Calculated properties

ordered Cd0.25Zn0.75Te0.75Se0.25 (Pmm2) by r2SCAN (remark: doubtful) → hole effective mass m_h* harmonically averaged over directions 0.494 m₀
KHI2 (I4/mcm) by r2SCAN+D4 → mean atomic volume 34.1 Å³/atom
tetradymite-type Bi2Te2Se (R-3m), [11-20]–[1-100] shear strain: +1.8% by HSE06+D3(BJ) → calculated band gap 0.36 eV; vs expt.: unstrained Bi2Te2Se (R-3m): band gap 0.29 eV (maximum of Bi2Te3-Bi2Se3 solid solutions, near this composition)
ZrWGe (P-62m), on the lattice of TiWGe by HSE03 → calculated band gap 0.00 eV
ordered Si0.5Ge0.5 (I213), with the lattice vectors of SiSn by rev-vdW-DF2 → DOS within ~0.4 eV of E_F 0.206 states/eV per atom
gamma-InSe, uniaxially strained by -3% along [1-100] by CHGNet 0.3.0+D3(BJ) (machine-learned potential) → strain-induced change in total energy 1.292 meV/atom, uniaxial normal stress (compression negative) -0.439 GPa
SrPbFeNbO6 (F-43m) by HSE06 (remark: not the ground state; doubtful: two programs disagree under PBEsol) → ρ_calc 7.110 g/cm³, average nearest-neighbor distance 2.143 Å, cell length a 7.959 Å, average distance between Sr and its 12 nearest neighbours 2.814 Å
Ga2Se2Te (Immm), with the lattice vectors of Sc2Se2Te by PBEsol → DOS within ~0.2 eV of E_F 0.713 states/eV per atom
InGaAlBSb4 (I-4) by SOGGA → hole effective mass m_h* harmonically averaged over directions 0.080 m₀
Ru2Co3Ag (P4/mmm) by MS2 (remark: doubtful: it includes the strain energy of another functional's geometry) → formation enthalpy 0.21 eV atom⁻¹
Co5Ni (P4/mmm) by optB88-vdW → DOS within ~0.2 eV of E_F 1.165 states/eV per atom, spin polarization near the Fermi level -73.91 %, maximum site-projected spin moment 1.641 μ_B
Ti2CuPdGa2 (P-6m2) by TM → mean atomic volume 14.6 Å³/atom
Na2YBiTe4 (P2/m) by PET-OMAD-S+D3(BJ) (machine-learned potential) → formation enthalpy -0.90 eV atom⁻¹
Rh2CuSi (P4/mmm) by PBEsol+SOC → DOS within ~0.2 eV of E_F 0.409 states/eV per atom, average Fermi velocity 4.548 10⁵ m/s
ordered In0.5Ga0.5N (P3m1), uniaxially strained by -2% along [0001] by r2SCANh → calculated band gap 1.47 eV; vs expt.: In0.5Ga0.5N (alloy, wurtzite, P63mc): band gap 1.75 eV (film, 295 K, optical absorption)
K2Li4LaAcAs4 (C2/m), +1% biaxial strain in the (001) plane by PBEsol (remark: doubtful) → mean electronic dielectric constant ε_∞ 9.359, direction-averaged n(0) 3.059